Task: estimate the r2SCAN result for AgInSe2 (R-3m) (-1.5% biaxial strain in the (11-20) plane) (remark: without LO-TO splitting).
Answer: highest zone-center phonon frequency 178 cm⁻¹
Measurements on unstrained AgInSe2 (I-42d) find a highest zone-centre phonon of 219 cm⁻¹ (single crystal, polarised far-infrared reflectivity at room temperature).

Q: What does PBEsol give for Ta3W4Ti (Pmm2)?
A: The volume is 17 Å³ per atom.

Q: What does PBEsol+D3(BJ) give for RbSnP (R3m, rhombohedral)?
A: The formation energy is -0.4 eV per atom.

Task: estimate the r²SCAN+D3(BJ)-ATM result for NbWSiP (Imm2, orthorhombic).
Answer: formation energy -0.6 eV per atom

Q: What does MACE-MPA-0 (machine-learned potential) give for AuSbO4 (I-4, tetragonal) (remark: doubtful: it relaxed to a cell whose proportions differ from the given one's by over 8%)?
A: The shear modulus (Hill average) is 15.17 GPa, the Young's modulus (Hill average) is 38.48 GPa, the elastic constant C11 is 85.12 GPa, the elastic constant C12 is -16.74 GPa, the elastic constant C13 is 18.29 GPa and the elastic constant C33 is 40.75 GPa.

Q: What does HSE06 give for In3GaAsP3 (R3m)?
A: The computed smallest direct gap is 0.875 eV.

Task: estimate the HSE06 result for Cd2AgZn (Pm, monoclinic).
Answer: computed band gap 0.0 eV

Q: What does r²SCAN+rVV10 give for L12 MnPt3?
A: The net magnetic moment is 1.2 μB per atom.
In experiments on it, the saturation moment per atom is 1.03 μB (Cu3Au type, 77 K).

Q: What does WC give for ZrTiMo (P3m1, trigonal)?
A: The formation energy is 0.0 eV per atom.

Task: estimate the HISS result for Mg2Pb3S3Se2 (R-3m, rhombohedral) ((10-10) biaxial strain, ε = +2%).
Answer: computed smallest direct gap 1.728 eV, energy relative to the unstrained cell 6.278 meV/atom and mean in-plane stress, positive in tension 2.068 GPa

Task: estimate the r²SCAN+D3(BJ) result for BSe (R-3m, rhombohedral) (ε_biax = +1.6% in the (0001) plane, all other strains zero) (remark: doubtful: a control may not isolate what it is meant to, or may not be quite as described; without LO-TO splitting).
Answer: highest zone-center phonon frequency 1040 cm⁻¹

Task: estimate the r²SCAN-L result for Mg5SSe4 (Immm) (at 6 GPa).
Answer: volume 18 Å³ per atom

Task: estimate the PBEsol+D3 result for NaSrAs (F-43m, cubic).
Answer: volume 30 Å³ per atom
As measured, NaSrAs (P-62m) has a volume of 27.04 Å³/atom (diffraction).

Task: estimate the HSE06 result for HfZrIn (P63/mmc).
Answer: elastic constant C33 207.1 GPa, elastic constant C44 55.46 GPa, highest zone-centre vibration of the computed cell 173.2 cm⁻¹, energy of mixing from Zr2In and Hf2In in the P63/mmc structure 1.811 meV/atom, Poisson's ratio (Hill average) 0.287 and longitudinal speed of sound in a polycrystal 4.320 km/s

Task: estimate the PBEsol result for InGa3SbAs3 (Pm).
Answer: formation energy -0.2 eV per atom

Q: What does MACE-MPA-0 (machine-learned potential) give for Sc3O4Br (P4/mmm)?
A: The formation energy is -3.2 eV per atom.